Calculated properties

| Compound | Space group | Case | Theory | Remark | Result | experimental value |
|---|---|---|---|---|---|---|
| MgMnCl4 | - | atomically thin sheet | PET-OMat-S (machine-learned potential) | - | enthalpy of formation -1.67 eV/atom | - |
| Si4CGe3 | Amm2 | - | PET-OMAD-S (machine-learned potential) | - | average volume per atom 18.0 Å³ per atom | - |
| cubic CaMgGe | F-43m, cubic | - | r²SCAN | - | CBM effective mass 0.35 m_e | - |
| monoclinic PdPt3Ni4Si8 | Pm, monoclinic | - | PET-OMat-S (machine-learned potential) | without LO-TO splitting | highest Γ-point phonon frequency 445 cm^-1 | - |
| tetragonal Sr2HfSnO6 | P4/mmm, tetragonal | - | GGA-PBEsol | doubtful | hole eff. mass (directional harmonic avg.) 1.321 m_e | - |
| monoclinic CdSn2GeO4 | Cm, monoclinic | - | rev-vdW-DF2 | - | mean bond length between the Cd site and its 2 nearest neighbours 2.292 angstrom | - |
| tetragonal Pd3Fe | I4/mmm, tetragonal | - | GGA-PBEsol | - | magnetization M 1.01 Bohr magnetons per atom | Pd3Fe (Cu3Au type, Pm-3m): saturation moment per atom = 1.09 μB (0 K, ordered state) |
| orthorhombic WMo3S8 | Imm2, orthorhombic | under uniaxial strain of -3% in the [001] direction | PET-OMat-S+D3(BJ) (machine-learned potential) | - | strain-induced change in total energy 10.42 meV per atom; uniaxial stress σ (positive in tension) -6.442 GPa | - |
| FeZn | Pm-3m | - | HSE03 | - | highest spin moment of any atom 3.036 μ_B | - |
| monoclinic AuIn2Sn2 | C2/c, monoclinic | - | r²SCAN | - | N(E) within ~0.2 eV of EF 0.408 states/eV per atom | - |
| cubic Ba2ZrTiO6 | Fm-3m, cubic | - | DFT-LDA | - | wavenumber of the lowest-lying optical phonon at the Brillouin zone centre (negative if imaginary) 124.0 cm^-1 | - |
| tetragonal Al2AsSb | P-4m2, tetragonal | +2% biaxial strain parallel to (001) | GGA-PBE | - | strain-induced change in total energy 5.742 meV per atom; average of the two in-plane principal stresses (tension taken as positive) 1.702 GPa | - |
| HfTiNbN3 | P-3m1 | P-3m1 order with 0% unlike pairs | GGA-PBEsol | - | N(E) within ~0.4 eV of EF 0.396 states/eV per atom; configurational energy (P3m1 ordering taken as zero) 10.19 meV per atom | - |
| orthorhombic InGaNSb | Pmm2, orthorhombic | - | GGA-PBE | without LO-TO splitting | highest Γ-point phonon frequency 520 cm^-1 | - |
| PbHfO2S | P4/mmm | - | HSE06@PBE | - | calculated E_gap 2.08 eV | - |
| monoclinic Ga3AlN4 | Pm, monoclinic | -1.5% biaxial strain parallel to (001) | HSE06@PBE | - | calculated E_gap 3.60 eV | Ga3AlN4 (alloy, P63mc): band gap = 3.95 eV (film, 106 nm, 300 K, spectroscopic ellipsometry) |
| trigonal Sn4PbGe3 | P3m1, trigonal | - | DFT-LDA | - | N(E) within ~0.2 eV of EF 0.136 states/eV per atom | - |
| monoclinic W3MoSi8 | P2/m, monoclinic | +3% biaxial strain parallel to (010) | r²SCAN | - | cell parameter a 4.651 angstrom; lattice constant b 4.497 angstrom; c 8.086 angstrom; ρ_calc 8.562 g/cc; average nearest-neighbour interatomic distance 2.606 angstrom; shortest center-to-vertex distance in the Mo coordination polyhedron 2.606 angstrom | - |
| tetragonal AuBr | P4_2/ncm, tetragonal | -1.2% biaxial strain parallel to (001) | HSE | - | calculated E_gap 2.08 eV | - |
| cubic BaSrFeBiO6 | F-43m, cubic | 2 GPa | GGA-PBEsol | not the ground state | cell parameter a 8.142 angstrom; ρ_calc 7.207 g/cc; average nearest-neighbour interatomic distance 2.101 angstrom; shortest center-to-vertex distance in the Sr coordination polyhedron 2.884 angstrom; distance from Sr to its farthest first-shell neighbor 2.884 angstrom; relative volume variation -1.343 % | - |
| tetragonal BaSr2PAs | P4mm, tetragonal | - | PET-OMat-S+D3(BJ) (machine-learned potential) | - | average volume per atom 40.1 Å³ per atom | - |
| KScBr4 | Cmmm | +1.5% shear strain between [001] and [100] | r²SCAN | doubtful | CBM effective mass 1.83 m_e | - |
| cubic CsTlF3 | Fm-3m, cubic | +1.6% biaxial strain parallel to (110) | GGA-PBEsol | - | calculated minimum direct energy gap 2.181 eV | - |
| rhombohedral Cu2Sc3GaO8 | R-3m, rhombohedral | - | r²SCAN | - | highest spin moment of any atom 0.686 μ_B | - |